1. As2 In5 P3 [R3m]: DFT-PBEsol volume 26.5 Å³ per atom
2. B1 Pt1 [P6$_{3}$/mmc]: DFT-HSE06 volume 10.9 Å³ per atom [experimental value: volume 9.91 Å³/atom (diffraction)]
3. O6 Pb1 Re2 [P$\bar{3}$1m]: DFT-PBEsol (remark: doubtful) volume 13.9 Å³ per atom
4. Nb1 W4 [I4/m]: DFT-r2SCAN volume 16.3 Å³ per atom
5. Cu2InBSe4 [I-4]: Hartree-Fock volume 23.5 Å³ per atom
6. As2 F2 O6 Ti1 [P$\bar{3}$]: HSE06+D3 volume 14.3 Å³ per atom
7. Ge2 Hf1 N4 [R3m]: DFT-r2SCAN volume 11.2 Å³ per atom
8. Ag1 Cu1 Ge4 P6 [Cm]: r2SCAN+D3(BJ) volume 19.7 Å³ per atom
9. Na2LaBiTe2S2 [P2/m]: MS2 volume 29.2 Å³ per atom
10. Cs3AgBr2 [I4/mmm]: DFT-PBEsol volume 47.9 Å³ per atom
11. beta-Cu$_{2}$HgI$_{4}$, uniaxial strain ε = -1.5% along [001]: DFT-PBEsol volume 31.5 Å³ per atom [experimental value: unstrained Cu2HgI4 (I-42m): volume 32.45 Å³/atom (diffraction)]
12. H4 K1 Rb2 Tl1 [Cmmm]: PET-OMAD-S (machine-learned potential) volume 22.5 Å³ per atom
13. MgHfZrPd [P4mm]: SOGGA volume 19.3 Å³ per atom
14. In1 N1 Zr2 [R$\bar{3}$m]: DFT-HSE06 volume 17.3 Å³ per atom
15. As1 F4 K1 [C2]: PET-MAD-S 1.6 (machine-learned potential) volume 17.0 Å³ per atom
16. In4 S2 Se1 Te3 [P1], -1% (010) biaxial strain: DFT-PBEsol volume 30.7 Å³ per atom
17. Ge3 Ir2 Si1 [Pm]: DFT-PBEsol volume 16.5 Å³ per atom
18. Al4 Cd1 P4 Te1 [R3m], uniaxial strain ε = +2% along [11$\bar{2}$0]: DFT (LDA) volume 22.3 Å³ per atom
19. Ag1 Y1 Zn4 [F$\bar{4}$3m]: DFT (LDA) volume 15.4 Å³ per atom
20. C1 Ge3 [R$\bar{3}$m], +2.4% (0001) biaxial strain: DFT-r2SCAN volume 18.0 Å³ per atom
21. Hg2 S3 Se1 Zn2 [C2]: DFT-PBEsol volume 22.8 Å³ per atom
22. Bi1 In1 S2 [R3m]: rSCAN volume 27.6 Å³ per atom
23. Al2 Ta1 V1 [P4/mmm]: DFT-HSE06 volume 15.3 Å³ per atom
24. Ag3 Pt1 [Pm$\bar{3}$m]: vdW-DF2 volume 19.1 Å³ per atom